DFT results

| compound | space group | system | theory | remark | result | experiment |
|---|---|---|---|---|---|---|
| VMoTe4 | P-6m2, #187 | on the lattice of WMoTe4 | DFT-PBE | doubtful | density of states within about 0.2 eV of the Fermi energy 0.175 states/eV per atom; spin polarization near E_F -28.23 % | - |
| ordered Ga0.75Al0.25N | P-4m2, #115 | - | HSE06@PBE | - | theoretical direct gap E_g,dir 3.568 eV | Ga0.75Al0.25N (alloy, P63mc): band gap = 3.95 eV (film, 106 nm, 300 K, spectroscopic ellipsometry) |
| ilmenite MnNiO3 | R-3 | - | DFT-r2SCAN | - | largest local spin magnetic moment μ_spin 2.830 Bohr magnetons | ordered moment = 2.2 μB (for Mn, neutron diffraction) |
| zinc-blende Sn0.5Ge0.5 | - | - | DFT-PBE | - | K_0 45 GPa | - |